Crystal & Space group & System & Functional & Remark & Result & experimental value \\
\hline
CsCl-type iron monosilicide & - & biaxial ε$_∥$ = +2%, (110) plane & HSE12s & doubtful: the average over energy may be far from the value at the Fermi level itself, and can even change the other way & N(E) within ~0.2 eV of E$_F$ 0.052 states/eV per atom & - \\
AuAs3O8 & C2/m & - & HSE12s & doubtful & harmonic mean of the directional hole effective masses 5.956 mₑ & - \\
monoclinic ruthenium tetraphosphide & - & - & PET-OMAD-S (machine-learned potential) & - & atomic volume 15.2 Å^3/atom & RuP4 (P-1): volume = 15.44 Å³/atom (diffraction) \\
Pt$_4$CuAl$_3$ & P4/mmm & - & GGA-PBEsol & - & lowest Γ-point phonon frequency excluding acoustic modes (imaginary reported as negative) 57.81 cm^-1 & - \\
magnesium boron nitride & P4/mmm & biaxial ε$_∥$ = -1.5%, (001) plane & r²SCAN & - & strain energy 4.577 meV atom⁻¹; average in-plane stress (σ$_{xx}$ + σ$_{yy}$)/2 (tensile > 0) -4.732 GPa & - \\
Pb$_2$BiInS$_5$ & Cmc2$_1$ & - & GAM & doubtful: it relaxed to a cell whose proportions differ from the given one's by over 8% & atomic volume 29.2 Å^3/atom & - \\
Nb$_4$VCN$_4$ & P$\bar{6}$m2 & - & PET-OMat-S (machine-learned potential) & - & Hill shear modulus 192.1 GPa; Young's modulus (Voigt–Reuss–Hill average) 475.3 GPa; single-crystal elastic constant C11 543.0 GPa; single-crystal elastic constant C12 163.9 GPa; single-crystal elastic constant C13 150.5 GPa; single-crystal elastic constant C33 712.4 GPa & - \\
BaAuSn & P6$_3$/mmc & - & MACE-MPA-0 (machine-learned potential) & - & Hill shear modulus 16.47 GPa; Young's modulus (Voigt–Reuss–Hill average) 42.39 GPa; single-crystal elastic constant C11 66.71 GPa; single-crystal elastic constant C12 34.59 GPa; single-crystal elastic constant C13 21.80 GPa; single-crystal elastic constant C33 33.78 GPa & - \\